Na2PdSe2 in Cmc21 / PBEsol (remark: doubtful) / total (electronic + ionic) dielectric constant: 14.0
Li3CuCl4 in R3m / vdW-DF2 / volume: 21.2 Å³/atom
Sc$_{3}$MgN in Pm$\bar{3}$m / PET-OMat-S (machine-learned potential) / ΔE$_{f}$: -0.82 eV atom⁻¹
Al$_{2}$Ga$_{2}$InAs$_{5}$ in I$\bar{4}$m2, +3% uniaxial deformation along [110], cell otherwise fixed / HSE06 / average distance from each atom to its closest neighbor: 2.508 angstrom / shortest bond length from Ga to its first coordination sphere: 2.494 angstrom / d$_{max}$ from Ga to its first coordination shell: 2.504 angstrom
AlInSe$_{3}$ in C2/m, at 6 GPa / SevenNet-l3i5+D3(BJ) (machine-learned potential) (remark: doubtful: it relaxed to a cell whose proportions differ from the given one's by over 8%) / softest optical mode frequency at q = 0 (negative if unstable): 26.33 1/cm
BaSiF$_{6}$ in Fm$\bar{3}$m / LDA / m$_{e}$*: 0.62 m0
In$_{2}$NiZr$_{3}$ in P$\bar{3}$m1 / r2SCAN / ΔE$_{f}$: -0.20 eV atom⁻¹
Al$_{3}$Ni$_{8}$C in P422 / rSCAN (remark: doubtful: it includes the strain energy of another functional's geometry) / ΔE$_{f}$: -0.03 eV atom⁻¹
AgAu$_{2}$In$_{2}$ in P$\bar{3}$m1 / r2SCAN / ΔE$_{f}$: -0.22 eV atom⁻¹
Cd2ZnSe3 in I-4m2 / r2SCAN / length of lattice vector a: 4.209 angstrom / cell parameter along the c axis: 18.10 angstrom / theoretical density: 5.459 g/cm³ / average distance from each atom to its closest neighbor: 2.564 angstrom / shortest bond length from Se to its first coordination sphere: 2.484 angstrom / d$_{max}$ from Se to its first coordination shell: 2.647 angstrom
ScCu2Ga4 in R-3m, on the lattice of ScIr2Ga4 / r2SCAN / resistivity ρ at 300 K: 22.6 μΩ cm
CaPN in P21/m / LDA / computed E$_{g}$: 0.00 eV
Ru$_{4}$FeMnHf$_{2}$ in I4/mmm / PET-OMat-S (machine-learned potential) / shear modulus (VRH average): 95.52 GPa / isotropic Young's modulus in the Voigt–Reuss–Hill (VRH) scheme: 247.8 GPa / C$_{11}$: 319.0 GPa / C$_{12}$: 150.9 GPa / C$_{13}$: 148.3 GPa / C$_{33}$: 298.7 GPa
Cs2Rb2BeAsP in R3m, +1.5% biaxial strain in the (0001) plane / r2SCAN / length of lattice vector a: 6.034 angstrom / cell parameter along the c axis: 27.23 angstrom / theoretical density: 3.201 g/cm³ / average distance from each atom to its closest neighbor: 2.939 angstrom / shortest bond length from P to its first coordination sphere: 1.984 angstrom / d$_{max}$ from P to its first coordination shell: 1.984 angstrom
ThSeF$_{2}$ in Pmmn, keeping the ThSF$_{2}$ lattice / r2SCAN (remark: without LO-TO splitting) / highest-frequency Γ mode without LO–TO splitting: 424 1/cm
Ca$_{3}$GeO$_{5}$ in P$\bar{4}$3m / r2SCAN / volume: 14.3 Å³/atom
InTa$_{3}$ in P4/mmm, +1.6% uniaxial strain parallel to [001] / HSE06 / computed E$_{g}$: 0.00 eV
wurtzite BeS in P63mc, +1.5% biaxial strain in the (11-20) plane, other dimensions held / SCAN0 / computed E$_{g}$: 5.58 eV [lab value: unstrained BeS (F-43m): band gap = 5.5 eV]
ZrTiTe4 in P2/m, -3% uniaxial strain along [001] / rVV10 / computed E$_{g}$: 0.00 eV
Al$_{2}$In$_{2}$PSb$_{3}$ in R3m / r²SCAN+D3(BJ) / volume: 29.4 Å³/atom
TaIrCoAl in R3m, -2% biaxial strain in the (110) plane / PBEsol+DMFT / computed E$_{g}$: 0.00 eV
BaKSb in F$\bar{4}$3m / r²SCAN-L / computed E$_{g}$: 1.46 eV
CsAgCl2 in P4/nmm / r2SCAN / length of lattice vector a: 5.063 angstrom / cell parameter along the c axis: 9.859 angstrom / theoretical density: 4.096 g/cm³ / average distance from each atom to its closest neighbor: 2.802 angstrom
Zn$_{2}$IrSr in R3m, (0001)-plane biaxial strain: -3% / HSE12s / computed E$_{g}$: 0.00 eV
Hf2Sn in I4/mcm / PBEsol / density of states within about 0.2 eV of the Fermi energy: 0.367 states/eV per atom / shear modulus (VRH average): 65.73 GPa / isotropic Young's modulus in the Voigt–Reuss–Hill (VRH) scheme: 167.4 GPa / C$_{11}$: 195.4 GPa / C$_{12}$: 91.09 GPa / C$_{13}$: 74.05 GPa
Cu$_{2}$InPd$_{3}$ in P$\bar{3}$m1 / r2SCAN / resistivity ρ at 300 K: 8.9 μΩ cm
Pt$_{3}$Ir$_{6}$ZrHf$_{2}$ in C2/m, (001)-plane biaxial strain: -1.5% / PET-OMat-S (machine-learned potential) / softest optical mode frequency at q = 0 (negative if unstable): 86.55 1/cm
hexagonal La$_{2}$O$_{3}$ in P$\bar{3}$m1, +1.5% uniaxial strain parallel to [1$\bar{1}$00] / HSE06 / computed E$_{g}$: 5.21 eV [lab value: unstrained La2O3 (P-3m1): band gap = 5.5 eV (optical edge)]
MnPtNi2 in P4/mmm / PBEsol / longitudinal acoustic velocity (polycrystalline average): 5.305 km/s / v$_{t}$ (polycrystal): 2.877 km/s / θ$_{D}$ from elastic constants: 416.3 K
SnLiCsF$_{6}$ in P312 / r2SCAN (remark: doubtful) / orientationally averaged effective hole mass (harmonic average): 2.932 m0
AlGa$_{2}$BP$_{4}$ in P3m1, (10$\bar{1}$0)-plane biaxial strain: +1.5% / PBEsol / volume: 18.4 Å³/atom
ZrNb2Al2 in P4/mbm / PBEsol (remark: without LO-TO splitting) / highest-frequency Γ mode without LO–TO splitting: 452 1/cm